{"formula": "ordered Zr0.5Hf0.5O2", "sg": "P-4m2, tetragonal", "case": "fixed ZrTiO4 cell", "xc": "GGA-PBE", "mean distance to the nearest neighbour [Å]": 2.052, "mean distance from the Hf site to its 4 nearest neighbours [Å]": 2.052}
{"formula": "cubic double perovskite Pb2ScSbO6", "case": "biaxially strained by +3% in the (001) plane", "xc": "GGA-PBEsol", "volume [Å³/atom]": 13.8}
{"formula": "ordered In1.5Ga0.5O3", "sg": "R3, rhombohedral", "xc": "PBE+U", "electron effective mass [m_e]": 0.17}
{"formula": "ordered Si0.5Sn0.5", "sg": "Fmmm, orthorhombic", "case": "(010) plane strained biaxially by -3.6%, remaining dimensions unchanged", "xc": "GGA-PBEsol", "lowest optical phonon at the zone centre (negative if imaginary) [cm⁻¹]": 32.35}
{"formula": "ordered GeTe0.5SSe0.5", "case": "2D form", "xc": "GGA-PBEsol", "mean distance to the nearest neighbour [Å]": 2.475, "height between the outermost atoms [Å]": 3.301, "lattice constant a [Å]": 3.441, "lattice constant b [Å]": 6.243, "mean distance from the Ge site to its 6 nearest neighbours [Å]": 2.550}
{"formula": "Hf2Zr2TiN5", "sg": "R-3m", "xc": "PET-OMat-S (machine-learned potential)", "lowest optical phonon at the zone centre (negative if imaginary) [cm⁻¹]": 79.03}
{"formula": "Ca6As3Br2Cl", "sg": "P31m", "xc": "r²SCAN", "calculated band gap [eV]": 2.21}
{"formula": "Fe4NbSc", "sg": "P-6m2, hexagonal", "case": "under 5 GPa", "xc": "revPBE", "calculated band gap [eV]": 0.00}
{"formula": "ordered W0.5Mo0.5S2", "sg": "P-6m2, hexagonal", "case": "(0001) plane strained biaxially by +2%, remaining dimensions unchanged", "xc": "LDA", "energy relative to the unstrained cell [meV/atom]": 12.14, "mean in-plane stress, positive in tension [GPa]": 5.798}
{"formula": "MnPbO2", "sg": "R-3m, rhombohedral", "xc": "r²SCAN+rVV10", "largest spin moment on one atom [μB]": 3.851}
{"formula": "SnCu4As", "sg": "P4mm, tetragonal", "xc": "MACE-MPA-0 (machine-learned potential)", "formation energy [eV/atom]": 0.03}
{"formula": "ordered ZrSSe0.5Te0.5", "sg": "P3m1, trigonal", "xc": "PBE+D3(BJ)", "resistivity times mean free path, ρλ (along c) [10⁻¹⁶ Ω m²]": 320.4}
{"formula": "Hg3Zn3STe5", "sg": "P3m1", "xc": "MACE-MPA-0+D3(BJ) (machine-learned potential)", "bulk modulus [GPa]": 46}
{"formula": "ordered SnS1.8Se0.2", "case": "2D form", "xc": "GGA-PBE", "remark": "doubtful", "electron effective mass [m_e]": 0.37}
{"formula": "K2TeOF4", "sg": "Cmcm", "case": "at 4.5 GPa", "xc": "r²SCAN", "lattice constant a [Å]": 6.082, "lattice constant b [Å]": 12.49, "lattice constant c [Å]": 6.426, "density [g/cm³]": 4.052, "mean distance to the nearest neighbour [Å]": 2.139, "shortest distance from Te to its first shell of neighbours [Å]": 1.787, "experiment": "K2TeOF4 (Cmcm): a = 6.3, b = 13.989, c = 6.517 Å (diffraction, on the paper's own axes)"}
{"formula": "MgPbSeTe", "sg": "P3m1, trigonal", "case": "under 1.5 GPa", "xc": "GW (G₀W₀@PBE)", "calculated smallest direct gap [eV]": 1.744}
{"formula": "Ti2NbMoSi8", "sg": "Pmm2", "xc": "GGA-PBE", "density [g/cm³]": 4.858, "mean distance to the nearest neighbour [Å]": 2.509, "lattice constant a [Å]": 3.531, "lattice constant b [Å]": 3.572, "lattice constant c [Å]": 13.80, "mean distance from the Mo site to its 10 nearest neighbours [Å]": 2.689}
{"formula": "Sb2Se2Te", "sg": "R-3m, rhombohedral", "case": "biaxially strained by -1% in the (0001) plane", "xc": "PBE+D3(BJ)", "remark": "without LO-TO splitting", "highest zone-center phonon [cm-1]": 197}
{"formula": "ordered Ta0.5Nb0.5P", "sg": "Pmm2, orthorhombic", "case": "Pmm2 atomic arrangement with 12% mixed pairs", "xc": "PET-OMAD-S (machine-learned potential)", "formation energy [eV/atom]": -1.07}
{"formula": "Ca2RuO4", "sg": "Cmce", "case": "-1.5% uniaxial strain along [010]", "xc": "GGA-PBEsol", "lattice constant a [Å]": 12.48, "lattice constant b [Å]": 5.157, "lattice constant c [Å]": 5.285, "density [g/cm³]": 4.791, "mean distance to the nearest neighbour [Å]": 2.053, "shortest distance from O to its first shell of neighbours [Å]": 1.911}
{"formula": "SnSeTe", "case": "2D form", "xc": "GGA-PBE", "remark": "doubtful", "work function [eV]": 5.39}
{"formula": "Sn2Mg2As3", "sg": "R3m, rhombohedral", "xc": "GGA-PBE", "volume [Å³/atom]": 24.0}
{"formula": "ordered In0.5Ga0.5Se0.5Te0.5", "sg": "Ima2, orthorhombic", "case": "biaxially strained by -3.6% in the (001) plane", "xc": "r²SCAN", "calculated smallest direct gap [eV]": 0.484}
{"formula": "cubic BaSnO3", "sg": "Pm-3m", "xc": "GW (G₀W₀@PBE)", "calculated band gap [eV]": 1.41, "experiment": "band gap = 3.1 eV (perovskite)"}
{"formula": "trigonal cesium antimony bromide", "sg": "P-3m1, trigonal", "xc": "GGA-PBE", "formation energy [eV/atom]": -1.30}
{"formula": "ordered Sr0.25Ca0.75Si2", "sg": "C222, orthorhombic", "case": "-3.6% strain applied along the [010] axis", "xc": "GGA-PBEsol", "density of states within about 0.4 eV of the Fermi level [states/eV per atom]": 0.295, "uniaxial stress, positive in tension [GPa]": -5.443}
{"formula": "Rh3Se8", "sg": "R-3, rhombohedral", "xc": "GGA-PBEsol", "density of states within about 0.4 eV of the Fermi level [states/eV per atom]": 0.286}
{"formula": "Ir3PdGeSi3", "sg": "Pm", "xc": "revPBE", "formation energy [eV/atom]": -0.58}
{"formula": "portlandite (CaH2O2)", "case": "biaxially strained by -0.75% in the (0001) plane", "xc": "PBE+D3(BJ)", "static dielectric constant": 10.2}
{"formula": "PbMgO2", "sg": "P4mm, tetragonal", "xc": "PBE+D3(BJ)", "elastic constant C33 [GPa]": 18.21, "elastic constant C44 [GPa]": 3.90, "Poisson's ratio (Hill average)": 0.298}
{"formula": "cubic perovskite BiAlO3", "sg": "Pm-3m", "xc": "PBE+D3(BJ)", "remark": "without LO-TO splitting", "highest zone-center phonon [cm-1]": 696}
{"formula": "Al2NP", "sg": "R3m", "xc": "GGA-PBEsol", "lowest optical phonon at the zone centre (negative if imaginary) [cm⁻¹]": 148.3}